Simulation summary

Calculations on monoclinic LiAgGeS3 (P21, monoclinic) with PBE+D3(BJ) yield a volume of 21.0 Å^3/atom.
Calculations on PtNiGa2 (P4/mmm) (+2.4% biaxial strain in the (001) plane, other dimensions held) with DFT-PBEsol yield an avg. NN distance r_NN of 2.599 Å, a distance from nickel to the closest atom in its first coordination shell of 2.569 Å and a maximum distance from Ni to its first-shell neighbors of 2.569 Å.
In experiments on BeSe (F-43m), the highest zone-centre phonon is 501 cm⁻¹ (film, Raman scattering). Calculations on B3 beryllium selenide with DFT-PBEsol (remark: without LO-TO splitting) yield a highest phonon wavenumber at q = 0 (without LO–TO splitting) of 509 cm⁻¹.
With MACE-MPA-0 (machine-learned potential), we obtain for tetragonal LiCuH2 (I-42d, tetragonal) (remark: without LO-TO splitting) a highest phonon wavenumber at q = 0 (without LO–TO splitting) of 1372 cm⁻¹.